compound & space group & system & functional & remark & result & expt. \\
\hline
MgPb2BaLiF9 & I4mm, #107 & - & HSE06 & - & volume 13.7 Å³/atom & - \\
beta-Cu3Ti & - & - & PBE & - & total magnetic moment per atom 0.00 μ_B/atom & - \\
half-Heusler AlLiGe & - & - & r2SCAN & - & formation energy from the elements -0.36 eV per atom & - \\
Ca2FeOsO6 & P21/m & - & r2SCAN & - & highest magnetic moment on any atom 3.76 Bohr magnetons; volume magnetization μ_0M 0.00 T; energy advantage of parallel spin alignment over the best alternative arrangement -183.1 meV per magnetic atom & - \\
InRhGd & P-62m, #189 & - & r2SCAN & - & bulk modulus B_0 104 GPa & - \\
CsTlAl2O4 & C2 & - & r2SCAN & - & volume 16.6 Å³/atom & - \\
FeCl2 & Cmc2_1, #36 & - & r2SCAN+U & the magnetic order is undecided & total magnetic moment per atom 0.00 μ_B/atom & FeCl2 (R-3m): saturation moment per atom 1.467 μB (single crystal, in a saturating field, 4.2 K, saturation magnetisation above the metamagnetic transition) \\
tetragonal PCl5 & - & - & r2SCAN+D4 & - & total magnetic moment per atom 0.00 μ_B/atom & - \\
Hf2BiNaO6 & R3, #146 & - & r2SCAN+rVV10 & - & ρ 8.59 g/cm³; energy relative to the most stable decomposition products 25 meV atom⁻¹; cohesive energy (E_coh) 6.33 eV per atom & - \\
NiSc6Si3 & Pmmm, #47 & NSP calculation & PBE & - & volume 19.1 Å³/atom & - \\
Co2MnW & Fm-3m, #225 & - & r2SCAN & - & total magnetic moment per atom 1.67 μ_B/atom & - \\
HfK2F6 & Fm-3m, #225 & - & r2SCAN+rVV10 & - & ρ 4.19 g/cm³; energy relative to the most stable decomposition products 110 meV atom⁻¹; cohesive energy (E_coh) 5.19 eV per atom & HfK2F6 (C2/c): density 4.76 g/cm³ \\
γ-Ti3O5 & C2/c & - & PBE & - & volume 10.8 Å³/atom & volume 10.68 Å³/atom (300 K, diffraction) \\
CoSr2O4 & P2_1/m, #11 & - & r2SCAN & - & total magnetic moment per atom 0.00 μ_B/atom & - \\
GaMn2C MAX phase & - & - & PBE & - & total magnetic moment per atom 0.91 μ_B/atom & - \\
CsSc2F7 & Cmcm & - & r2SCAN+rVV10 & - & bulk modulus B_0 29 GPa & - \\
InOF & Cmmm, #65 & - & HSE06 & - & theoretical smallest valence-to-conduction band separation at the same k-point 2.83 eV & - \\
SbSe2Br7 & P21/m & - & HSE06 & - & theoretical band gap E_g 1.11 eV & - \\
AlNaTe2 & Pna2_1, #33 & - & PBE & - & ρ 3.58 g/cm³; energy relative to the most stable decomposition products 7 meV atom⁻¹; cohesive energy (E_coh) 3.02 eV per atom & - \\
Ba2YPaO6 & Fm-3m & - & r2SCAN & - & volume 17.0 Å³/atom & - \\
C2H4O3Se & P-1 & - & r2SCAN+D4 & - & volume 10.7 Å³/atom & - \\
Li7BiS2 & I41md & - & PBE & - & total magnetic moment per atom 0.00 μ_B/atom & - \\
Ir2LuGe & I4_1/amd, #141 & - & PBE & - & volume 18.6 Å³/atom & - \\
SnNa7As & P3m1, #156 & - & PBE & - & formation energy from the elements -0.21 eV per atom & - \\
Be4CuCo & F-43m, #216 & - & r2SCAN & - & ρ 5.11 g/cm³; energy relative to the most stable decomposition products 69 meV atom⁻¹; cohesive energy (E_coh) 4.09 eV per atom; Fermi-level density of states 0.40 per eV per atom & - \\
RbPO3 & P21/c & - & r2SCAN & - & electronic contribution to the dielectric constant from r2SCAN 2.31 & - \\
RhAgCs2Cl6 & Fm-3m, #225 & - & a fit to the RPA's screening (on r2SCAN's bands) & - & range-separation parameter of the model dielectric function 1.25 Å⁻¹ & - \\
TcKAs & P4/nmm, #129 & - & r2SCAN+rVV10 & - & ρ 5.04 g/cm³; energy relative to the most stable decomposition products 93 meV atom⁻¹; cohesive energy (E_coh) 3.85 eV per atom; Fermi-level density of states 0.32 per eV per atom & - \\
Cr3ScMg2O8 & C2, #5 & - & r2SCAN+U & - & ρ 4.17 g/cm³; energy relative to the most stable decomposition products 20 meV atom⁻¹ & - \\
KTaB2O6 & R-3, #148 & - & HSE06 & - & theoretical band gap E_g 5.16 eV & - \\
MgGeTeO6 & P312, #149 & - & PBEsol & - & volume 10.9 Å³/atom & - \\
defect chalcopyrite Ga2MnS4 & - & - & PBE & - & ρ 3.43 g/cm³; energy relative to the most stable decomposition products -1 meV atom⁻¹; cohesive energy (E_coh) 3.72 eV per atom & Ga2MnS4 (α, C2/c): density 3.6 g/cm³ (X-ray density) \\